Computed values

| formula | space group | system | theory | remark | result | expt. |
|---|---|---|---|---|---|---|
| LaZnAl | C2/m | - | r²SCAN+D3(BJ) | - | calculated band gap 0.00 eV | - |
| Ru$_{2}$CoCuAl$_{4}$ | - | (110)-oriented slab, about 8 Å thick, with Ni for the outermost Al | hybrid DFT (HSE06) | - | calculated band gap 0.00 eV | - |
| In4Ga2P5As | Cm | Se substituting for P (site 2 of 5), 1 in 15 | hybrid DFT (HSE06) | doubtful | substitutional energy 0.64 eV | - |
| ordered ScPd$_{4}$ZnIn$_{0.5}$Ga$_{1.5}$ | Immm | - | optB88-vdW | - | density of states within about 0.4 eV of the Fermi energy 0.375 states/eV per atom | - |
| CoCuIn$_{2}$ | P4/mmm | neutral cobalt vacancy, 32-atom cell | DFT (PBEsol) | - | density of states within about 0.4 eV of the Fermi energy 0.485 states/eV per atom; spin polarisation in the vicinity of the Fermi level -3.16 %; maximum site-projected spin moment 0.815 μB | - |
| Ba$_{5}$Sn$_{2}$Bi | I4/mcm | neutral tin vacancy, 32-atom cell, from the pure elements | DFT (r2SCAN) | - | defect formation energy 2.55 eV | - |
| La$_{8}$Ge$_{3}$AsTe$_{4}$ | R-3m | selenium incorporated on the tellurium sublattice (site 2 of 2), 1 in 8 | DFT (PBEsol) | - | substitutional energy -0.59 eV | - |
| Sc4CoCu3 | P4/mmm | (110) surface, 6.7 Å film | DFT (r2SCAN) | - | magnetization M 0.10 μB per atom | - |
| SrNi$_{2}$Zn$_{3}$ | Cmcm | - | DFT (r2SCAN) | - | lattice constant a 9.990 Å; cell parameter along the b axis 7.924 Å; c 5.135 Å; mass density 6.555 g/cc; mean distance to the closest neighbouring atom 2.546 Å; mean separation ⟨d⟩ between strontium and its 21 closest neighbors 3.441 Å | - |
| In$_{2}$ScAg$_{3}$ | P4/mmm | - | LAK | - | density of states within about 0.4 eV of the Fermi energy 0.459 states/eV per atom | - |
| (010) Ca$_{2}$CuGe$_{2}$ surface | C2/m | 8.6 Å film | hybrid DFT (HSE06) | - | calculated band gap 0.00 eV | - |
| (11-20) HfCo$_{2}$P$_{2}$ surface | P-3m1 | 12.7 Å film | DFT (r2SCAN) | - | vacuum work function 4.46 eV | - |
| RbSb | P2$_{1}$/c | - | DFT (r2SCAN) | - | volume per atom 42.8 Å³ per atom | volume 41.24 Å³/atom (293 K, diffraction) |
| ordered Zr$_{0.625}$Ti$_{0.375}$N | P2/m | neutral titanium vacancy (site 3 of 3), 32-atom cell | DFT-LDA | - | density of states within about 0.4 eV of the Fermi energy 0.332 states/eV per atom | - |
| (11-20) Hf$_{2}$C surface | R-3m | 8.1 Å film | DFT (PBEsol) | - | surface energy γ 2.97 J/m² | - |
| ordered Ta$_{5}$Ge$_{2.5}$Si$_{0.5}$ | F222 | neutral germanium vacancy (10-fold site), 32-atom cell, from the pure elements | r²SCAN-L | doubtful: it includes the strain energy of another functional's geometry | defect formation energy 3.36 eV | - |
| (100) La$_{2}$Ir$_{2}$Cu surface | Immm | 4.3 Å film | hybrid DFT (HSE06) | doubtful: it includes the strain energy of another functional's geometry | surface energy γ 0.96 J/m² | - |
| HfTa$_{5}$W$_{6}$ | C2/m | neutral nitrogen interstitial defect, 24-atom cell | HSEsol | - | density of states within about 0.4 eV of the Fermi energy 0.587 states/eV per atom | - |
| (11-20) CsLaTe$_{2}$ surface | R3m | 7.0 Å film | hybrid DFT (HSE06) | - | mean distance to the closest neighbouring atom 3.265 Å; slab thickness between the outermost nuclei 5.522 Å; minimum nearest-neighbour distance 3.052 Å | - |
| SrCo$_{3}$B$_{2}$ | P6/mmm | neutral boron vacancy, 36-atom cell, from the pure elements | DFT (PBEsol) | - | defect formation energy 2.10 eV | - |
| MoRu$_{2}$ | - | (0001)-oriented slab, about 13 Å thick, with Co for the outermost Ru | hybrid DFT (HSE06) | doubtful | vacuum work function 3.91 eV | - |
| (110) Zn$_{2}$OS surface | I-42d | 8.7 Å film | hybrid DFT (HSE06) | - | electron affinity (EA) 3.74 eV | - |
| TaSn3S4Se4 | P2/m | As substituting for S (next to 2 Sn and 1 Ta), 1 in 8 | r²SCAN+D3(BJ) | - | lattice constant a 6.521 Å; cell parameter along the b axis 3.698 Å; c 12.15 Å; mean dopant-site bond length (CN = 3) 2.652 Å; atomic volume change ΔΩ/Ω$_{0}$ 0.817 % | - |
| PrBi$_{2}$O$_{4}$Br | P4/mmm | neutral native oxygen interstitial, 32-atom cell | DFT (r2SCAN) | doubtful | total spin magnetic moment of the cell 7.464 μB | - |